Simulation summary

titanium diselenide (space group No. 14) was studied in LAK, where its volume equals 22 Å³/atom. In the lab, TiSe2 (P-3m1) shows a volume of 21.60 Å³/atom (diffraction). titanium monotelluride (space group No. 62) was studied in DFT (r2SCAN), where its volume equals 22 Å³/atom. As measured, TiTe (P63/mmc) has a volume of 20.34 Å³/atom (diffraction).